Q: What does DFT-r2SCAN give for SrP₃ [C2/m]?
A: The volume per atom is 22.6 Å³ per atom.

Task: estimate the MACE-MPA-0+D3(BJ) (machine-learned potential) result for PbCd₃Se₃Te [Pmm2].
Answer: volume per atom 33.1 Å³ per atom

Task: estimate the DFT-PBEsol result for NaCdP [P6₃/mmc].
Answer: volume per atom 22.2 Å³ per atom

Task: estimate the DFT-HSE06 result for Cd₅SSe₃Te [I4mm].
Answer: volume per atom 23.8 Å³ per atom

Q: What does vdW-DF-cx give for C49-TiSi₂?
A: The volume per atom is 14.1 Å³ per atom.
Experimentally, TiSi2 (Fddd) has a volume of 14.14 Å³/atom (diffraction).

Task: estimate the SCAN result for BaO₂ [C2/m].
Answer: volume per atom 16.5 Å³ per atom
In experiments on BaO2 (I4/mmm), the volume is 16.33 Å³/atom (diffraction).

Task: estimate the SevenNet-0 (machine-learned potential) result for Ni3Sn-type La3Al [P63/mmc].
Answer: volume per atom 30.9 Å³ per atom

Q: What does r²SCAN-L give for Co₄NiAu [P4/mmm]?
A: The volume per atom is 12.1 Å³ per atom.

Task: estimate the MACE-MPA-0 (machine-learned potential) result for Cd₂Mg₅Te₇ [R3m].
Answer: volume per atom 35.1 Å³ per atom

Q: What does DFT-HSE06 give for NaCl [P4₂/mnm]?
A: The volume per atom is 31.3 Å³ per atom.
Experiment gives NaCl (Fm-3m) a volume of 22.43 Å³/atom (298 K, diffraction).

Task: estimate the MS1 result for Hg₂SnGeAs₄ [I4̄2m].
Answer: volume per atom 26.9 Å³ per atom

Task: estimate the rSCAN result for TiZn₂Si [P4/mmm] (-1% (001) biaxial strain).
Answer: volume per atom 13.8 Å³ per atom